First-principles data

At the GGA-PBE level, FeO3V [#155] shows a magnetic moment of 0.96 μB per atom. In experiments on FeO3V (phase not stated), the saturation moment per atom is 0.03 μB (4.2 K, at 11 kG, weak net moment, vibrating coil magnetometer).
At the HSE06@PBE level, MgO6Pb2Te [#225] shows a calculated band gap of 3.62 eV.
At the WC level, FePt [#221] (remark: not the ground state) shows a magnetic moment of 1.71 μB per atom. Measurements on FePt (P4/mmm) find a saturation moment per atom of 1.7 μB (magnetization).
At the GGA-PBEsol level, In3STe2 [#139] (pressure: 6 GPa) shows a density of states within about 0.2 eV of the Fermi level of 0.394 states/eV per atom.